First-principles data

| crystal | symmetry | functional | remark | calculated electronic band gap [eV] | experiment |
|---|---|---|---|---|---|
| ZrPtZn11 | C2/m | r²SCAN | - | 0.00 | - |
| USm2Ca3P6 | C2/m, No. 12 | r²SCAN | 4f levels left out | 0.74 | - |
| PbTlHgAs | P3m1, No. 156 | HSE06 | - | 0.00 | - |
| PaBaRbO4 | I4mm, No. 107 | HSE06 | - | 5.21 | - |
| ThTlBr5 | Immm, No. 71 | HSE06 | - | 3.95 | - |
| SnIn2Rb2O6 | C2/m, No. 12 | r²SCAN | - | 2.86 | - |
| Rb3SeI | Pnma, No. 62 | r2SCAN+rVV10 | - | 2.00 | - |
| GaBaAs | C2/m, No. 12 | HSE06 | - | 0.00 | - |
| MgCu2O4 | Fd-3m, No. 227 | r²SCAN | - | 0.60 | - |
| Ru2ZnO6 | P42/mnm, No. 136 | HSE06 | - | 1.42 | - |
| PaTlBr6 | C2/m, No. 12 | HSE06 | - | 3.33 | - |
| C10H14O2 | P21, No. 4 | r2SCAN+rVV10 | - | 4.06 | - |
| Mn4LaSr3O12 | Pmm2, No. 25 | r2SCAN+U | - | 0.00 | - |
| Y4Ti3GeO14 | R-3m | HSE06 | - | 4.49 | - |
| KSb5S8 | Pc, No. 7 | HSE06 | - | 2.20 | optical gap 1.82 eV (crystalline) |
| TaLi2N2F | Pmmn, No. 59 | r²SCAN | - | 2.12 | - |
| Fr2GaAlSe4 | C2 | HSE06 | - | 3.43 | - |
| La3SbTe2 | P-3m1, No. 164 | HSE06 | - | 0.00 | - |
| GaKCl3 | P21/c, No. 14 | r2SCAN+rVV10 | - | 4.52 | - |
| Sn2Pd | I41/acd, No. 142 | r²SCAN | - | 0.00 | band gap 0 eV (a metal, no gap) |
| Li2MgSbS4 | Imma | HSE06 | - | 0.00 | - |
| MnK3O4 | P213, No. 198 | HSE06 | - | 3.74 | - |
| PtSrGe | I41md, No. 109 | HSE06 | - | 0.00 | - |
| PdCu2Ga8 | C2/m | r²SCAN | - | 0.00 | - |
| Hf4ZrRh5 | P4/mmm | r²SCAN | - | 0.00 | - |
| Ca2LaTaO6 | C2/m | HSE06 | - | 4.94 | - |
| Sc2CO | R-3m, No. 166 | r²SCAN | - | 0.00 | - |
| NiYTe2 | P2/m, No. 10 | HSE06 | - | 0.00 | - |
| Al4GaZn3Ca2 | P-4m2, No. 115 | r²SCAN | - | 0.00 | - |
| AlGaInSb3 | Imm2, No. 44 | HSE06 | - | 0.95 | - |
| cuprostibite (Cu2Sb) | - | r²SCAN | - | 0.00 | band gap 0 eV (a metal, no gap) |
| LiHoP4O12 | C2/c | r²SCAN | 4f levels left out | 6.91 | - |